DFT results

Pd5Ni (No. 189) was studied in MACE-MPA-0 (machine-learned potential), where its shear modulus (Hill average) equals 47.71 GPa, its Young's modulus (Hill average) equals 129.4 GPa, its elastic constant C11 equals 219.8 GPa, its elastic constant C12 equals 135.1 GPa, its elastic constant C13 equals 95.55 GPa and its elastic constant C33 equals 259.1 GPa.

Within r²SCAN, Sn4CGe3 (No. 156) is found to have a shear modulus (Hill average) of 31.18 GPa, a Young's modulus (Hill average) of 79.78 GPa, an elastic constant C11 of 96.50 GPa, an elastic constant C12 of 42.41 GPa, an elastic constant C13 of 31.93 GPa and an elastic constant C33 of 141.2 GPa.

Within PET-OMat-S (machine-learned potential), KAlBiH (P3m1) is found to have a shear modulus (Hill average) of 12.05 GPa, a Young's modulus (Hill average) of 30.01 GPa, an elastic constant C11 of 53.22 GPa, an elastic constant C12 of 17.55 GPa, an elastic constant C13 of 11.03 GPa and an elastic constant C33 of 18.18 GPa.

Within MACE-MPA-0 (machine-learned potential), Ca3SnSe4 (No. 123) is found to have a shear modulus (Hill average) of 27.21 GPa, a Young's modulus (Hill average) of 68.36 GPa, an elastic constant C11 of 85.62 GPa, an elastic constant C12 of 37.30 GPa, an elastic constant C13 of 19.56 GPa and an elastic constant C33 of 96.27 GPa.

Within PET-OMat-S (machine-learned potential), V2Mn3Al (P4/mmm) is found to have a shear modulus (Hill average) of 97.08 GPa, a Young's modulus (Hill average) of 238.3 GPa, an elastic constant C11 of 288.4 GPa, an elastic constant C12 of 64.81 GPa, an elastic constant C13 of 75.68 GPa and an elastic constant C33 of 301.2 GPa.

Within MACE-MPA-0 (machine-learned potential), MgScIr4 (No. 216) (same cell size and shape as MgYIr4) is found to have a shear modulus (Hill average) of 53.15 GPa, a Young's modulus (Hill average) of 142.4 GPa, an elastic constant C11 of 206.0 GPa, an elastic constant C12 of 118.7 GPa, an elastic constant C44 of 60.61 GPa and a Poisson's ratio (Hill average) of 0.340.

Within MACE-MPA-0 (machine-learned potential), Zr3IrNi3Si5 (No. 160) is found to have a shear modulus (Hill average) of 16.19 GPa, a Young's modulus (Hill average) of 46.52 GPa, an elastic constant C11 of 162.1 GPa, an elastic constant C12 of 94.34 GPa, an elastic constant C13 of 105.7 GPa and an elastic constant C33 of 158.4 GPa.

C4H7N3Te2 (No. 14) was studied in rVV10, where its shear modulus (Hill average) equals 5.15 GPa, its Young's modulus (Hill average) equals 13.18 GPa and its Poisson's ratio (Hill average) equals 0.280.

Within MACE-MPA-0 (machine-learned potential), NaSeO4 (No. 2) is found to have a shear modulus (Hill average) of 14.01 GPa, a Young's modulus (Hill average) of 36.00 GPa, a Poisson's ratio (Hill average) of 0.285, a longitudinal speed of sound in a polycrystal of 3.919 km/s, a transverse speed of sound in a polycrystal of 2.151 km/s and an elastic Debye temperature of 288.4 K.

Within PET-MAD-S 1.6 (machine-learned potential), ordered Hg0.2Mg0.8Te (No. 160) is found to have a shear modulus (Hill average) of 11.56 GPa, a Young's modulus (Hill average) of 31.31 GPa, a Poisson's ratio (Hill average) of 0.354, a longitudinal speed of sound in a polycrystal of 3.354 km/s, a transverse speed of sound in a polycrystal of 1.593 km/s and an elastic Debye temperature of 164.5 K.

Within SevenNet-0 (machine-learned potential), W2ZnC (No. 166) (remark: doubtful: it relaxed to a cell whose proportions differ from the given one's by over 8%) is found to have a shear modulus (Hill average) of 63.53 GPa, a Young's modulus (Hill average) of 176.4 GPa, an elastic constant C11 of 394.5 GPa, an elastic constant C12 of 206.7 GPa, an elastic constant C13 of 209.5 GPa and an elastic constant C33 of 338.6 GPa.

Within PET-MAD-S 1.6 (machine-learned potential), Au6CdBi (No. 25) is found to have a shear modulus (Hill average) of 13.41 GPa, a Young's modulus (Hill average) of 38.68 GPa, a Poisson's ratio (Hill average) of 0.442, a longitudinal speed of sound in a polycrystal of 2.832 km/s, a transverse speed of sound in a polycrystal of 0.914 km/s and an elastic Debye temperature of 115.2 K.

LuZrSbO6 (No. 149) was studied in GGA-PBEsol, where its shear modulus (Hill average) equals 74.65 GPa, its Young's modulus (Hill average) equals 193.2 GPa, its elastic constant C11 equals 295.5 GPa, its elastic constant C12 equals 140.5 GPa and its elastic constant C13 equals 108.5 GPa.

Within r²SCAN, In6AsN5 (No. 157) is found to have a shear modulus (Hill average) of 48.34 GPa, a Young's modulus (Hill average) of 127.7 GPa, an elastic constant C11 of 187.1 GPa, an elastic constant C12 of 90.37 GPa, an elastic constant C13 of 76.87 GPa and an elastic constant C33 of 206.4 GPa.

MgErIr4 (No. 216) was studied in MACE-MPA-0 (machine-learned potential), where its shear modulus (Hill average) equals 61.81 GPa, its Young's modulus (Hill average) equals 168.4 GPa, its elastic constant C11 equals 266.3 GPa, its elastic constant C12 equals 172.7 GPa, its elastic constant C44 equals 74.47 GPa and its Poisson's ratio (Hill average) equals 0.362.

ordered Nb2In0.5Al0.5C (No. 187) was studied in PET-OMat-S (machine-learned potential), where its shear modulus (Hill average) equals 97.71 GPa, its Young's modulus (Hill average) equals 242.0 GPa, its elastic constant C11 equals 269.7 GPa, its elastic constant C12 equals 71.68 GPa, its elastic constant C13 equals 111.2 GPa and its elastic constant C33 equals 263.9 GPa.

Cr8Pt (No. 139) was studied in SevenNet-l3i5 (machine-learned potential), where its shear modulus (Hill average) equals 60.12 GPa, its Young's modulus (Hill average) equals 166.8 GPa, its elastic constant C11 equals 290.1 GPa, its elastic constant C12 equals 218.0 GPa, its elastic constant C13 equals 220.6 GPa and its elastic constant C33 equals 317.1 GPa.

Within GGA-PBEsol, LiHfRhPb (No. 216) is found to have a shear modulus (Hill average) of 58.30 GPa, a Young's modulus (Hill average) of 152.2 GPa, an elastic constant C11 of 180.3 GPa, an elastic constant C12 of 105.4 GPa and an elastic constant C44 of 78.48 GPa.

Within PET-OMat-S (machine-learned potential), GaAlPSb (Pmc21) is found to have a shear modulus (Hill average) of 34.93 GPa, a Young's modulus (Hill average) of 87.53 GPa, a Poisson's ratio (Hill average) of 0.253, a Vickers hardness (empirical estimate) of 5.274 GPa, a longitudinal speed of sound in a polycrystal of 5.069 km/s and a transverse speed of sound in a polycrystal of 2.915 km/s.

NbNi2Cu3Al2 (No. 156) was studied in SevenNet-0 (machine-learned potential), where its shear modulus (Hill average) equals 23.76 GPa, its Young's modulus (Hill average) equals 67.69 GPa, its elastic constant C11 equals 184.8 GPa, its elastic constant C12 equals 143.7 GPa, its elastic constant C13 equals 110.7 GPa and its elastic constant C33 equals 243.4 GPa.

Within CHGNet 0.3.0 (machine-learned potential), Mg2MoO5 (No. 5) is found to have a shear modulus (Hill average) of 38.21 GPa, a Young's modulus (Hill average) of 98.61 GPa, a Poisson's ratio (Hill average) of 0.290, a longitudinal speed of sound in a polycrystal of 5.881 km/s, a transverse speed of sound in a polycrystal of 3.196 km/s and an elastic Debye temperature of 457.9 K.

Within GGA-PBEsol, ordered Hg0.5Zn0.5Se (No. 186) is found to have a shear modulus (Hill average) of 18.88 GPa, a Young's modulus (Hill average) of 50.91 GPa, an elastic constant C11 of 77.99 GPa, an elastic constant C12 of 44.72 GPa, an elastic constant C13 of 39.61 GPa and an elastic constant C33 of 102.2 GPa.

Lu2NO (No. 166) was studied in SevenNet-l3i5 (machine-learned potential), where its shear modulus (Hill average) equals 94.34 GPa, its Young's modulus (Hill average) equals 241.3 GPa, its elastic constant C11 equals 319.2 GPa, its elastic constant C12 equals 125.7 GPa, its elastic constant C13 equals 116.9 GPa and its elastic constant C33 equals 284.4 GPa.

Within HSE, rhombohedral LAO (remark: doubtful: the cell is unstable against strain in DFT) is found to have a shear modulus (Hill average) of 92.32 GPa, a Young's modulus (Hill average) of 239.7 GPa, an elastic constant C11 of 328.6 GPa, an elastic constant C12 of 161.2 GPa, an elastic constant C13 of 94.11 GPa and an elastic constant C33 of 426.6 GPa. When it is measured, the C11 is 337 GPa (Brillouin scattering and ultrasound), the C12 is 151 GPa (Brillouin scattering and ultrasound), the C13 is 93 GPa (Brillouin scattering and ultrasound) and the C33 is 411 GPa (Brillouin scattering and ultrasound).